Calculated properties

NbNi5 (F-43m, No. 216) (under 3 GPa) was studied in MACE-MPA-0 (machine-learned potential), where its volume per atom equals 11.9 Å³ per atom.

Within WC, CoPt3 (P4/mmm) is found to have a net magnetic moment μ of 0.70 Bohr magnetons per atom. Measurements on Co0.25Pt0.75 (Pm-3m) find a saturation moment per atom of 0.61 μB.